r2SCAN meta-GGA gives PbCdF<sub>4</sub> (R-3m) a volume of 15.1 Å³ per atom.

r²SCAN+rVV10 gives KTaB<sub>2</sub>O<sub>6</sub> (Pna2<sub>1</sub>) a volume of 12.8 Å³ per atom.

r2SCAN meta-GGA predicts that Zr3Cu4Zn (Im-3m) has a volume of 16.4 Å³ per atom.

r²SCAN+rVV10 predicts that CaRhIr (Imma) has a volume of 17.5 Å³ per atom.

r2SCAN meta-GGA predicts that Ba2PbB6O12 (R-3c) has a volume of 13.4 Å³ per atom.

r2SCAN meta-GGA predicts that Li<sub>2</sub>PtGe (F-43m) has a volume of 13.5 Å³ per atom.

r2SCAN meta-GGA predicts that calcium disilicide (Cmmm) has a volume of 20.7 Å³ per atom. In the lab, CaSi2 (P-3m1) shows a volume of 22.25 Å³/atom (diffraction).

r2SCAN meta-GGA predicts that sodium scandium tetrafluoride (I4<sub>1</sub>/a) has a volume of 11.8 Å³ per atom. As measured, NaScF4 (P31) has a volume of 12.50 Å³/atom (293 K, diffraction).

r2SCAN meta-GGA predicts that HfRhPdGa (F-43m) has a volume of 15.8 Å³ per atom.

r2SCAN meta-GGA gives Pd4In2S (P4/mmm) a volume of 17.4 Å³ per atom.

r2SCAN meta-GGA predicts that KNaAg<sub>2</sub>Cl<sub>4</sub> (P4/mmm) has a volume of 23.7 Å³ per atom.

r2SCAN meta-GGA gives Sr<sub>2</sub>WRe<sub>2</sub>O<sub>12</sub> (Pba2) a volume of 19.8 Å³ per atom.

r²SCAN+D4 gives La<sub>4</sub>O<sub>5</sub>Cl<sub>2</sub> (R-3m) a volume of 19.7 Å³ per atom.

r2SCAN meta-GGA gives Ti<sub>3</sub>SnH (P4/mmm) a volume of 14.5 Å³ per atom.

r2SCAN meta-GGA gives molybdenum difluoride dioxide (R3m) a volume of 16.4 Å³ per atom.

HSE06 hybrid DFT predicts that BeAl<sub>2</sub>S<sub>4</sub> (I-4) has a volume of 19.1 Å³ per atom.

r²SCAN+U+rVV10 predicts that TlCrO<sub>3</sub> (R3c) has a volume of 11.1 Å³ per atom.

r2SCAN meta-GGA predicts that Li<sub>3</sub>ReO<sub>5</sub> (P-1) has a volume of 9.8 Å³ per atom.

r2SCAN meta-GGA gives scandium(III) selenide (R-3) a volume of 24.7 Å³ per atom.

r2SCAN meta-GGA gives BaCaZr2O6 (R3) a volume of 14.1 Å³ per atom.

r²SCAN+rVV10 gives cotunnite-type calcium hydride (Pnma) a volume of 11.7 Å³ per atom. As measured, CaH2 (Pnma) has a volume of 12.23 Å³/atom (293 K, diffraction).

r2SCAN meta-GGA predicts that KCu<sub>6</sub>Se<sub>6</sub> (Fmmm) has a volume of 24.2 Å³ per atom.

r²SCAN+rVV10 predicts that Cs<sub>4</sub>Te<sub>2</sub>Se<sub>3</sub>S (P1) has a volume of 37.8 Å³ per atom.

r²SCAN+D4 gives LaScSe<sub>3</sub> (Cmcm) a volume of 25.1 Å³ per atom.